Calculated properties

LuIn11P12S48 (P2, #3), no spin
functional: r²SCAN+rVV10
bulk modulus B0: 26 GPa

Ba2Cu2I (P-6m2)
functional: GGA-PBEsol
maximum-to-minimum directional resistivity ratio: 25.77
e-ph-limited resistivity at room temperature, minimised over current direction: 38.17 uOhm cm
square-wire resistivity ρ (w = 8 nm, T = 300 K): 52.2 uOhm cm

La3Pt8 (P-4m2, #115)
functional: r²SCAN, from the Fermi surface
mean plasma frequency: 3.72 eV

MgCN2 (R-3m, #166)
functional: r2SCAN meta-GGA
theoretical density: 2.46 g/cm^3
decomposition energy ΔEd (compound minus competing phases): -317 meV/atom
cohesive energy: 5.48 eV per atom

LaMg2Si2 (P4/mmm, #123)
functional: r2SCAN meta-GGA
theoretical density: 3.73 g/cm^3
decomposition energy ΔEd (compound minus competing phases): -26 meV/atom
cohesive energy: 3.86 eV per atom
density of states at the Fermi energy: 0.30 per eV per atom

D022 TiAl3 (I4/mmm, #139)
functional: r²SCAN, from the optical spectrum
plasma frequency ωp of the free electrons: 4.41 eV

CaSiH (R-3m, #166)
functional: linear response in r²SCAN
electron-phonon mass enhancement parameter λ: 0.29

RaNiS2 (Cmcm, #63)
functional: r²SCAN+rVV10
vdW-corrected r2SCAN phonon thermal conductivity κph in the direction of poorest heat conduction at room temperature: 2.55 W/mK
mean relative phonon linewidth at room temperature (BTE, r2SCAN): 2.0 %
lattice thermal conductivity anisotropy κ_max/κ_min at room temperature (dispersion-corrected r2SCAN): 1.4
MFP below which phonons contribute 50% of κ_lat at room temperature (r²SCAN, BTE): 22.9 nm
lattice contribution to the thermal conductivity at room temperature (directional average, single isotope per element, r2SCAN + BTE): 2.96 W/mK
largest eigenvalue of κ_lat (r2SCAN, phonon BTE, T = 300 K): 3.57 W/mK

Ru2Al3 (I4/mmm, #139)
functional: r2SCAN meta-GGA
transparency bandwidth above the lowest plasmon energy: 0.00 eV
hyperbolic bandwidth: 0.50 eV
C*ab: 3
perceptual lightness L*: 70
a*: -1
b* color value (+ yellow, − blue): 3

LiCuO (I4/mmm, #139)
functional: r2SCAN meta-GGA
largest eigenvalue of κ_lat (r2SCAN, phonon BTE, T = 300 K): 8.16 W/mK
MFP below which phonons contribute 50% of κ_lat at room temperature (r²SCAN, BTE): 45.8 nm
lattice contribution to the thermal conductivity at room temperature (directional average, single isotope per element, r2SCAN + BTE): 7.72 W/mK
four-phonon contribution to the total scattering rate of heat-carrying phonons at room temperature (BTE, r2SCAN): 16 %

Mg2ZnIn (P4/mmm, #123)
functional: phonons alone in r²SCAN, at 300 K
r2SCAN electron mean free path at room temperature: 13.4 nm

Na2GeO3 (Cmc21, #36)
functional: r²SCAN+rVV10
volume per atom: 13.6 A^3/atom
experiment: volume 13.78 Å³/atom (diffraction)

beta-Ge3N4 (P63/m, #176)
functional: GGA-PBEsol
theoretical density: 5.25 g/cm^3
experiment: Ge3N4 (phase not stated): density 5.25 g/cm³ (300 K)

LiBeSnF7 (P21/c)
functional: r²SCAN+rVV10
remark: without LO-TO splitting
maximum zone-center phonon frequency (no LO-TO splitting): 1017 cm⁻¹

Ti2ON (R-3m, #166)
functional: linear response in PBEsol
electron-phonon mass enhancement parameter λ: 0.53

ZnI2 (P-4m2, #115)
functional: r²SCAN+rVV10
volume per atom: 35.9 A^3/atom